Ag₃Au₂Rb (P6/mmm, no. 191) | r2SCAN | cell volume per atom: 22.4 A^3/atom
AlI₃La₂ (P3̄m1, no. 164) | PBEsol | cell volume per atom: 36.2 A^3/atom
In5As3P2 (Imm2) | r2SCAN+rVV10 | cell volume per atom: 27.0 A^3/atom
La2BiV3O12 (C2/c) | r2SCAN | cell volume per atom: 13.2 A^3/atom
BiSbTe (P3m1, no. 156) | r2SCAN+rVV10 | cell volume per atom: 33.3 A^3/atom
AsCdGaSe (R3m, no. 160) | r2SCAN+rVV10 | cell volume per atom: 25.1 A^3/atom
bismuth(III) oxide (R3̄c, no. 167) | HSE06 | cell volume per atom: 16.3 A^3/atom; vs measured: Bi2O3 (P-421c): volume = 16.88 Å³/atom (diffraction)
TiTa2Nb2N6 (C2/m) | PBEsol | cell volume per atom: 10.7 A^3/atom
MgZrH4 (R-3m) | r2SCAN | cell volume per atom: 8.8 A^3/atom
C₃N₂Si₄Zn (I4̄m2, no. 119) | r2SCAN | cell volume per atom: 10.3 A^3/atom
Hf₇O₁₆Sr₂ (R3̄, no. 148) | r2SCAN | cell volume per atom: 12.5 A^3/atom
δ-MoN (P63mc) | r2SCAN | cell volume per atom: 10.1 A^3/atom; vs measured: volume = 10.01 Å³/atom (diffraction)
AlSc₂Si₂ (P4/mbm, no. 127) | PBEsol | cell volume per atom: 17.0 A^3/atom
O₃Sn₅Ti (P2₁, no. 4) | r2SCAN | cell volume per atom: 24.1 A^3/atom
BaF₆Ni₂ (P4/m, no. 83) | r2SCAN+U | cell volume per atom: 13.9 A^3/atom
MgN₃Nb₂ (P3̄1m, no. 162) | r2SCAN | cell volume per atom: 10.4 A^3/atom
FeSb₂Ti₄ (I4/mcm, no. 140) | r2SCAN | cell volume per atom: 18.6 A^3/atom
CuAl3Sb2Te2 (Pmc21) | r2SCAN | cell volume per atom: 28.4 A^3/atom
PbSr₂ (C2/m, no. 12) | r2SCAN | cell volume per atom: 38.1 A^3/atom; vs measured: PbSr2 (Pnma): volume = 38.47 Å³/atom (diffraction)
Ga₃Mo₄Se₁₁ (P321, no. 150) | HSEsol | cell volume per atom: 22.8 A^3/atom
ditantalum boride (P4₂/mnm, no. 136) | r2SCAN | cell volume per atom: 14.9 A^3/atom; vs measured: Ta2B (I4/mcm): volume = 13.56 Å³/atom (diffraction)
Pd8SiS (P-4) | PBEsol | cell volume per atom: 14.4 A^3/atom
BeNbSi (Immm, no. 71) | r2SCAN | cell volume per atom: 12.9 A^3/atom
2H-CuFeO2 (P63/mmc) | r2SCAN+U | cell volume per atom: 11.5 A^3/atom; vs measured: volume = 11.42 Å³/atom (diffraction)